Computed values

[GW (G0W0 from PBE)] Ga6PAs5 (Cm, no. 8), under biaxial strain of -2.25% in the (001) plane: calculated smallest valence-to-conduction band gap at the same k-point = 1.283 eV
[PBEsol] SrHfO3 (strontium hafnium oxide) (R3m, no. 160): calculated energy band gap = 3.7 eV [experimental value: SrHfO3 (cubic perovskite, Pm-3m): band gap 6.1 eV]
[PBEsol] MnP4 (manganese phosphide) (I4/mmm, no. 139), Immm starting geometry (remark: not the ground state): N(E) within ~0.2 eV of E_F = 0.524 states/eV per atom, spin polarisation near the Fermi level = -9.04 %, maximum atom-resolved spin moment = 1.589 μB, total energy with respect to the I4/mmm structure = -0.15 meV/atom
[HSE06@PBE] ZrGeTe4 (Cmc2_1, no. 36), +1.5% [100]/[001] shear strain: calculated energy band gap = 0.7 eV [experimental value: unstrained ZrGeTe4 (Cmc21): band gap 0.5 eV (photoresponse onset)]
[PBEsol] CePd2Si2 (cerium palladium silicide) (I4/mmm, no. 139): net spin moment = 0.1 Bohr magnetons per atom
[PET-OMAD-S (machine-learned potential)] NaCl-type CdTe, fixed HgTe cell: longitudinal wave speed c_L in a polycrystal = 3.184 km/s, transverse elastic wave velocity in the polycrystal = 1.661 km/s, Debye characteristic temperature from elastic data = 184.4 K [experimental value: unstrained CdTe (F-43m): Debye temperature 158 K (from elastic constants, from measured elastic constants); unstrained CdTe (zincblende, F-43m): longitudinal speed of sound 3.4 km/s (300 K), transverse speed of sound 1.7 km/s (300 K)]
[SevenNet-0 (machine-learned potential)] ordered Sn0.25Si0.25Ge0.5 (P3m1, no. 156), ordering with P3m1 symmetry, 17% of pairs unlike: enthalpy of formation = 0.1 eV atom⁻¹
[PBEsol] HfAs (Fm-3m): single-crystal elastic constant C44 = 32.44 GPa, polycrystalline Poisson's ratio ν (Hill average) = 0.296, longitudinal wave speed c_L in a polycrystal = 4.534 km/s, transverse elastic wave velocity in the polycrystal = 2.441 km/s, Debye characteristic temperature from elastic data = 302.7 K